Calculations on NiAs-type molybdenum mononitride (No. 194) (-4.5% uniaxial deformation along [11̄00]) with DFT-PBE yield an average strain perpendicular to the loading direction of 1.147 %.

Calculations on trigonal TiSi₃C₄ (No. 156) with DFT-PBE yield a heat of formation of -0.2 eV atom⁻¹.

Calculations on orthorhombic strontium hafnate (SrHfO₃) (No. 63) with MACE-MPA-0 (machine-learned potential) yield a heat of formation of -3.6 eV atom⁻¹. In the lab, SrHfO3 (monoclinic) shows a formation enthalpy of -1783.6 kJ/mol (298 K).

With DFT-PBE, we obtain for tetragonal Al₁₀CuPt₄ (No. 139) (+1.2% uniaxial deformation along [110]) a density of states within about 0.4 eV of the Fermi energy of 0.368 states/eV per atom, a strain energy of 0.694 meV per atom and a uniaxial normal stress (compression negative) of 1.049 GPa.

With DFT (LDA), we obtain for ScSbSe2Te (R3m) (+2.25% uniaxial strain along [1-100], other dimensions held) a calculated band gap of 0.5 eV.

Calculations on cubic BiCsO₃ (No. 221) (-2.4% strain along the [001] axis, no transverse cell relaxation) with revPBE+D3(BJ) (remark: doubtful) yield a density of states within about 0.2 eV of the Fermi energy of 0.545 states/eV per atom.

Calculations on Fe2Co3Ni3 (Pmmm) with DFT-PBEsol yield a volume of 11 Å3/atom.

With PET-MAD-S 1.6+D3(BJ) (machine-learned potential), we obtain for marcasite-type ruthenium diantimonide (No. 58) ((001)-plane biaxial strain: +2.4%) a volume of 22 Å3/atom. Measurements on unstrained RuSb2 (Pnnm) find a volume of 21.05 Å³/atom (diffraction).

Calculations on tetragonal MoWO₆ (No. 123) with DFT (LDA) (remark: doubtful) yield a density of states within about 0.2 eV of the Fermi energy of 0.096 states/eV per atom.

Calculations on MnNi2Cu2 (I4/mmm) with PET-OMat-S (machine-learned potential) yield a lowest zone-center optical phonon frequency (negative if imaginary) of 121.6 cm-1.

Calculations on tetragonal IrLaGe₃ (No. 107) with r2SCAN+rVV10 yield a density of states within about 0.2 eV of the Fermi energy of 0.270 states/eV per atom.

With DFT-PBEsol, we obtain for trigonal ZnHgTe₂ (No. 156) (remark: without LO-TO splitting) a top zone-centre optical mode of 172 cm-1.

Calculations on trigonal selenium (Se) (No. 152) ((0001)-plane biaxial strain: -1.2%) with revPBE+D3(BJ) yield a strain energy of 0.875 meV per atom and an average in-plane stress (σxx + σyy)/2 (tensile > 0) of -0.539 GPa.

With rev-vdW-DF2, we obtain for monoclinic PtMnS₄ (No. 10) (at the lattice parameters of TiPtS₄) a mean distance to the closest neighbouring atom of 2.349 Å and an average Mn-site bond length (6 nearest neighbors) of 2.350 Å.

Calculations on hcp palladium with GFN1-xTB (tight binding) (remark: without LO-TO splitting) yield a top zone-centre optical mode of 181 cm-1.

With r2SCAN+rVV10, we obtain for cubic SnZrSrPbO₆ (No. 216) a volume of 14 Å3/atom.

With PET-OMAD-S (machine-learned potential), we obtain for trigonal Zn₈S₇Se (No. 156) (+3% uniaxial deformation along [0001]) a strain energy of 6.307 meV per atom and a uniaxial normal stress (compression negative) of 3.473 GPa.

Calculations on monoclinic Ti₃ZrSi₂Ge₂ (No. 6) with revPBE yield a density of states within about 0.2 eV of the Fermi energy of 0.418 states/eV per atom.

With DFT-PBEsol, we obtain for monoclinic yttrium oxyorthogermanate (Y₂GeO₅) (No. 15) ((100)-plane biaxial strain: +2.4%) a harmonic average of the effective mass of holes over crystal directions of 1.684 m₀, a strain energy of 5.471 meV per atom and an average in-plane stress (σxx + σyy)/2 (tensile > 0) of 2.792 GPa.

With DFT-PBE, we obtain for trigonal Sn₃STe₂ (No. 164) (-2% uniaxial deformation along [0001]) (remark: without LO-TO splitting) a top zone-centre optical mode of 174 cm-1.

Calculations on hexagonal cobalt disilicide (CoSi₂) (No. 191) with WC (remark: doubtful: it includes the strain energy of another functional's geometry) yield a heat of formation of 0.3 eV atom⁻¹. When CoSi2 (Fm-3m) is measured, the formation enthalpy is -24.6 kcal/mol (298 K).

With PET-OMat-S (machine-learned potential), we obtain for trigonal InBP₂ (No. 156) (remark: without LO-TO splitting) a top zone-centre optical mode of 677 cm-1.

Calculations on hexagonal Ge₃Si₃N₈ (No. 174) (+1% uniaxial deformation along [0001]) with PET-OMat-S (machine-learned potential) yield a strain energy of 1.460 meV per atom and a uniaxial normal stress (compression negative) of 4.019 GPa.

With DFT-PBEsol, we obtain for a sheet of W2Se3Te (+3% uniaxial strain in its plane, at right angles to a shortest lattice vector, other dimensions held) a strain energy of 9.652 meV per atom and a 2D uniaxial stress σ (positive in tension) of 3.242 N/m.

With DFT (LDA), we obtain for trigonal zirconium diselenide (ZrSe₂) (No. 164) (-2% uniaxial deformation along [11̄00]) a volume of 24 Å3/atom.

With SevenNet-l3i5+D3(BJ) (machine-learned potential), we obtain for zinc-blende aluminum antimonide ((001)-plane biaxial strain: -3%) a volume of 29 Å3/atom. Experiment gives unstrained AlSb (F-43m) a volume of 28.86 Å³/atom (diffraction).

With PET-OMat-S (machine-learned potential), we obtain for hexagonal WNbB₄ (No. 187) (remark: without LO-TO splitting) a top zone-centre optical mode of 883 cm-1.

With PET-OMat-S (machine-learned potential), we obtain for hexagonal CuIr (No. 187) ((0001)-plane biaxial strain: +2.25%) a lowest zone-center optical phonon frequency (negative if imaginary) of 90.62 cm-1.

With WC, we obtain for tetragonal V₂Se₅ (No. 139) (at a pressure of 3 GPa) a calculated band gap of 0.0 eV.

With DFT-PBE, we obtain for orthorhombic Hg₃CdSTe₃ (No. 25) (+1.5% uniaxial deformation along [100]) a volume of 34 Å3/atom.

With DFT-PBE, we obtain for triclinic Ga₆AlScO₁₂ (No. 1) ((001)-plane biaxial strain: +0.75%) a strain energy of 0.975 meV per atom and an average in-plane stress (σxx + σyy)/2 (tensile > 0) of 1.945 GPa.

With MACE-MPA-0 (machine-learned potential), we obtain for orthorhombic perovskite MgTiO3 (Pnma) a volume of 10 Å3/atom. As measured, MgTiO3 (R-3) has a volume of 10.25 Å³/atom (diffraction).